Calculated properties

NiIn4 in Ccce / DFT (PBE) / formation energy -0.04 eV per atom
Mg3Zn2HgO6 in C2, (100) surface plane, 14.7 Å thick film / DFT (PBEsol) / surface energy 1.13 J/m²
Si3Ge5 in P-43m / PET-MAD-S 1.6 (machine-learned potential) / volume 21.8 Å³ per atom
TaB in Fm-3m, (110) surface plane, 11.4 Å thick film / DFT (PBE) / density of states within about 0.2 eV of the Fermi level 0.540 states/eV per atom
PdNiGe2 in Pmn2_1, (100) surface plane, 5.3 Å thick film / DFT (r2SCAN) (remark: doubtful: it includes the strain energy of another functional's geometry) / surface energy 1.30 J/m²
HfW3O8 in P1 / revTPSS / density of states within about 0.4 eV of the Fermi level 0.412 states/eV per atom
C54-TiSi2, (001) surface plane, 10.6 Å thick film / DFT (PBEsol) / work function 3.79 eV [experiment: TiSi2 (Fddd): work function = 3.95 eV]
ZrSiO4 in I-4m2 / HSE06@PBE / calculated smallest direct gap 5.205 eV
Ga2AlPAs2 in P3m1 / DFT (PBE) / hole mass (harmonic mean over directions) 0.146 m_e / shear modulus (Hill average) 43.23 GPa / Young's modulus (Hill average) 107.0 GPa / elastic constant C11 132.6 GPa / elastic constant C12 39.19 GPa
Zr2Fe in I4/mcm, (101) surface plane, 10.4 Å thick film / BLYP / density of states within about 0.2 eV of the Fermi level 1.242 states/eV per atom
HfZrTi2Si3Ge in Pm / DFT (LDA) / density of states within about 0.4 eV of the Fermi level 0.386 states/eV per atom
rutile-type SiO2, (100) surface plane, 4.2 Å thick film / HSE06@PBE / calculated band gap 6.51 eV [experiment: bulk SiO2 (P42/mnm): optical gap = 8.75 eV (single crystal, 290 K, optical absorption threshold)]
alpha-MgSO4, neutral Mg-on-S antisite, supercell size: 36 atoms, reference: pure elements / DFT (r2SCAN) (remark: doubtful: the run may have ended in a false, metastable or unconverged electronic or spin state) / formation energy 7.12 eV
AlCu, (100) film, t ≈ 9 Å, outermost Al atoms replaced with Ti / DFT (r2SCAN) / density of states within about 0.2 eV of the Fermi level 0.420 states/eV per atom
Ni3In2Sb2 in C2/m / PET-OMat-S (machine-learned potential) / formation energy -0.17 eV per atom
orthorhombic Mo2C / DFT (PBE) / density of states within about 0.4 eV of the Fermi level 0.559 states/eV per atom
NaLiGa2Te4 in I-4 / DFT (PBEsol) (remark: doubtful: the cell and its end members may not have kept one structure) / energy of mixing from LiGaTe2 and NaGaTe2 in the I-42d structure 16.56 meV/atom
MgSn2O3 in C2/m, sheet, 1-layer / PBE+D3(BJ) / mean electron effective mass 0.87 electron masses
CdTe in I-4m2, neutral Te vacancy defect, Te-rich chemical potentials, 32 atoms per supercell, biaxial ε∥ = +0.75% in (001) / DFT (LDA) / formation energy 2.68 eV
PbMgSeTe in R3m, (11-20) surface plane, 8.5 Å thick film / DFT (PBE) / electron affinity 3.48 eV
WMoTe4 in Cm, sheet, 2 layers / HSEsol (remark: doubtful) / electron affinity 3.76 eV
Ge6Si in C2/m, P incorporated on the Ge sublattice (site 4 of 6), on 1 of 36 sublattice sites / DFT (r2SCAN) / lattice constant a 6.929 Å / lattice constant b 3.991 Å / lattice constant c 22.78 Å / mean distance from the doped site to its 4 nearest neighbours 2.394 Å / change in volume per atom 0.052 %
BiSb3SeSTe4, sheet / TPSS / mean electron effective mass 0.10 electron masses
TiNiSi in F-43m / SevenNet-l3i5 (machine-learned potential) / bulk modulus 189 GPa
CdCl2 in R-3m, sheet, 4 layers thick / DFT (LDA) / cleavage energy 0.17 J/m²
Na2AgIn3S6 in C2/m / PET-OMat-S (machine-learned potential) / bulk modulus 49 GPa
delta-TiH2 in Fm-3m, neutral Ti vacancy, 48-atom cell / DFT (PBEsol) / mean outward shift of the defect site's first shell of neighbours -0.042 Å / largest shift of a host atom 0.042 Å
rutile SnO2 in P4_2/mnm, (001) surface plane, 6.4 Å thick film / DFT (PBEsol) / mean distance to the nearest neighbour 1.987 Å / distance between the film's outermost nuclei 5.114 Å / shortest distance between two atoms 1.968 Å
zinc blende InAs, (110) surface plane, 8.8 Å thick film / DFT (r2SCAN) / electron affinity 4.10 eV [experiment: electron affinity = 4.9 eV (single crystal, (110) face, photoelectric threshold minus gap)]
BiSb3S4Br4 in Pm / PBE+D4 (remark: doubtful: it includes the strain energy of another functional's geometry) / formation energy -0.65 eV per atom
InGaAlAs3 in P3m1, (11-20) surface plane, 8.3 Å thick film / DFT (LDA) / ionization potential 5.19 eV
TiSi, (010) film, about 12 Å thick, with V for the outermost Ti / DFT (PBEsol) / work function 4.00 eV